Computed values

At the r²SCAN level, cubic MnPd12Bi3 in Im-3m, no. 229 shows a max. atomic moment of 4.33 Bohr magnetons, a magnetisation μ0M of 0.00 T, an absolute value of the spin polarization at EF of 0.00 % and an energy of the lowest non-ferromagnetic order relative to the ferromagnetic state of -5 meV per magnetic atom.
At the r²SCAN level, TiTa3 in Immm shows a Fermi velocity (RMS average) of 3.49 10⁵ m/s, an ωp,a of 5.95 eV, a b-axis plasma energy ħω_p of 4.49 eV and an intraband plasma frequency for c-axis polarisation of 4.92 eV.
At the Boltzmann equation in r2SCAN+rVV10, with Te's mass set to 79 level, orthorhombic MgZn2Te3 in Imm2, no. 44 (temperature: 300, mass of: Te, mass: 79.0) shows a share of κ_lat due to interband phonon tunnelling at 300 K (r2SCAN, Boltzmann equation, mass substitution on one element) of 0.84 %, a four-phonon contribution to the total scattering rate of heat-carrying phonons at 300 K with one element's mass modified (BTE, r2SCAN) of 16.0 %, a phonon mean free path at 50% cumulative lattice thermal conductivity at 300 K (BTE, r2SCAN, one element's mass changed) of 212.1 nm, a lattice thermal conductivity along the a axis at 300 K from the Boltzmann transport equation in r2SCAN with the atomic mass of one element changed of 11.29 W m⁻¹ K⁻¹, a b-axis lattice thermal conductivity at 300 K (BTE, r2SCAN) with the atomic mass of one element changed of 10.18 W m⁻¹ K⁻¹ and a κL along c at 300 K (r2SCAN BTE, mass of one atomic species changed) of 10.12 W m⁻¹ K⁻¹.
At the r²SCAN level, orthorhombic Sr2PtZn3 in Fmmm, no. 69 shows a second-largest principal plasma energy ħω_p as a fraction of the largest of 1, a total solar absorptance of a smooth, flat surface of 32 %, a visible light transmittance of a film 10 nm thick of 48 %, a quasi-static Q_LSPR (−ε1/ε2) at 633 nm of 1.19, a reflectivity R(λ = 633 nm) of 60 % and a 633 nm reflectivity contrast between light polarizations of 52 points.
At the r2SCAN+U level, monoclinic AlCrW2O8 in Cm, no. 8 shows an elastic shear modulus of 110 GPa and an elastic modulus (E) of 285 GPa.
At the r²SCAN level, a (20-21)-oriented alpha-C2S surface in P-3m1, no. 164 shows a surface formation energy of 1.1 J/m².
At the strained cells' stresses (r2SCAN+rVV10) level, Ag2In2Te3S in C2 (temperature: 600, bands: hse06, carriers: electrons, doping: 19) shows a longitudinal modulus used as AMSET input of 63 GPa.
According to r²SCAN, orthorhombic indium molybdate has a ΔEf of -2.0 eV/atom.
At the r2SCAN+U level, YCr2AsO8 in Cm shows a volume of 13 Å³ per atom.
According to r2SCAN+U, 3R-cuprous chromite (remark: without scattering by spins) has an a-axis lattice thermal conductivity κ_lat at 300 K (r2SCAN+U, phonon BTE) of 63.59 W m⁻¹ K⁻¹, a b-axis κL at 300 K from the phonon BTE with r2SCAN+U of 63.59 W m⁻¹ K⁻¹, a lattice thermal conductivity along the c axis at 300 K (BTE, r2SCAN+U) of 73.57 W m⁻¹ K⁻¹, a r2SCAN+U Boltzmann-transport lattice thermal conductivity κl along the highest-κ direction at 300 K of 73.57 W m⁻¹ K⁻¹ and an average lattice thermal conductivity of the isotopically pure crystal at 300 K (BTE, r2SCAN+U) of 69.04 W m⁻¹ K⁻¹. Experimentally, CuCrO2 (R-3m) has a thermal conductivity of 5.5 W/(m K) (polycrystal, 300 K).
At the r²SCAN level, cubic Ti3Al3C in Fd-3m, no. 227 shows a ΔEf of -0.5 eV/atom.
At the r2SCAN+rVV10 level, a (100)-oriented orthorhombic YScSe3 surface in Pnma, no. 62 shows a surface formation energy of 0.9 J/m².
At the r2SCAN+rVV10 level, a (010)-oriented orthorhombic Li2Tl2GeTe4 surface in Fmm2, no. 42 shows a surface formation energy of 0.3 J/m².
At the r²SCAN level, orthorhombic Sr3MoO6 in Cmc21, no. 36 shows an elastic shear modulus of 20 GPa and an elastic modulus (E) of 52 GPa.
According to strained cells' stresses (r2SCAN+rVV10), monoclinic Ga2Te2S in Cc, no. 9 has a longitudinal modulus used as AMSET input of 56 GPa.
At the r²SCAN level, dmitryivanovite (monocalcium aluminate) (temperature: 300) shows a four-phonon scattering fraction for heat-carrying modes at 300 K from the Boltzmann transport equation with r2SCAN of 13.6 % and a phonon mean free path at 50% cumulative lattice thermal conductivity at 300 K (BTE, r2SCAN) of 12.0 nm.
At the Meep, on r2SCAN level, tetragonal Fe6CoSi in P4/mmm, no. 123 shows a wire-grid polarizer extinction ratio at 365 nm of 30.2 dB and a pass-axis transmittance of the wire grid at 365 nm of 67 %.
At the phonons at Γ and the response to a field (r2SCAN) level, tetragonal CaGeN2 in I-42d, no. 122 shows a static dielectric constant εs (AMSET input) of 14.7 and an effective phonon energy for polar optical scattering of 59 meV.
According to Boltzmann equation in the hybrid HSE06, rhombohedral ZnGa4As4S in R3m, no. 160 has an off-diagonal fraction κOD/κL at 300 K from phonon Boltzmann transport at the HSE06 level of 1.00 %, a κL,max/κL,min at 300 K (HSE06, BTE) of 1.31, a lattice contribution to the thermal conductivity at 300 K, minimized over direction (Boltzmann equation, HSE06 hybrid functional) of 16.83 W m⁻¹ K⁻¹, a mean ratio of phonon linewidth to phonon frequency at 300 K from the Boltzmann equation with HSE06 force constants of 1.00 % and an orientation-averaged phonon thermal conductivity at 300 K calculated with the HSE06 hybrid functional of 20.3 W m⁻¹ K⁻¹.
At the r2SCAN with independent particles and HSE06's gap level, trigonal potassium tellurite in P-3, no. 147 (gap: HSE06, wavelength: 589, thickness: 500) shows a spread in the absorption edge across light polarizations of 0.26 eV, an α(589 nm) of 0.00 per μm, a theoretical maximum solar cell efficiency for a film 500 nm thick of 0.0 %, an IPA optical dielectric constant of 2.88 and a constringence of 30.2.
At the r²SCAN level, monoclinic strontium orthotellurate in P21/c, no. 14 shows a bulk modulus B0 of 113 GPa.
According to r²SCAN, tetragonal BaZn2Sn2 in P4/nmm, no. 129 has a ΔEf of -0.5 eV/atom.
At the r²SCAN level, monoclinic Mn5O8 in C2/m, no. 12 shows a volume of 10 Å³ per atom. When it is measured, the volume is 10.42 Å³/atom (diffraction).
At the r²SCAN level, pyroxene-type BiGaO3 shows a magnetic moment of 0.0 μ_B/atom.
At the r²SCAN level, the (10-17) surface of Au5Sn4Sb in R-3m shows a surface formation energy of 0.5 J/m².
At the r2SCAN+rVV10 level, a (10-10)-oriented thallium indium disulfide-III surface in P63/mmc, no. 194 shows a surface formation energy of 0.5 J/m².
According to r²SCAN, Ga-jadeite (NaGaSi2O6) has a lattice thermal conductivity along the most conductive direction at 300 K (BTE, r2SCAN) of 9.59 W m⁻¹ K⁻¹.
According to r²SCAN, tetragonal Mg3MnTe4 in I-42m, no. 121 (remark: without LO-TO splitting) has a highest-frequency Γ mode without LO–TO splitting of 270 cm^-1.
At the r2SCAN+rVV10 level, a (310)-oriented tetragonal Tl2BeSnTe4 surface in I-42m, no. 121 shows a surface formation energy of 0.4 J/m².
According to r2SCAN+rVV10, CaSn2O3 in Pnma has a r2SCAN phonon thermal conductivity in the a direction at 300 K from Boltzmann transport theory of 10.18 W m⁻¹ K⁻¹, a BTE-calculated b-direction phonon thermal conductivity κph at 300 K in r2SCAN of 2.44 W m⁻¹ K⁻¹, a c-axis κ_lat at 300 K from first-principles Boltzmann transport (r²SCAN) of 5.28 W m⁻¹ K⁻¹, a phonon mean free path at 50% cumulative lattice thermal conductivity at 300 K (BTE, r2SCAN) of 77.1 nm, an average LTC at 300 K excluding isotope scattering, from r2SCAN Boltzmann transport calculations of 6.09 W m⁻¹ K⁻¹ and a four-phonon scattering fraction for heat-carrying modes at 300 K from the Boltzmann transport equation with r2SCAN of 7.1 %.
At the r²SCAN level, tetragonal Pd4Se in P-421c, no. 114 shows a ΔEf of -0.2 eV/atom.
At the G₀W₀@r2SCAN level, Ac4GeSe3 in I4/mmm shows a G0W0 quasiparticle lifetime of electrons 2 eV above the Fermi level of 5.8 fs, a hot-electron inelastic mean free path at 2 eV calculated with G0W0 of 3.5 nm, a hot-electron inelastic mean free path at 5 eV calculated with G0W0 of 0.6 nm, a G0W0 quasiparticle lifetime of holes 2 eV below the Fermi level of 5.3 fs and a hole λ_inel (2 eV, G₀W₀) of 1.93 nm.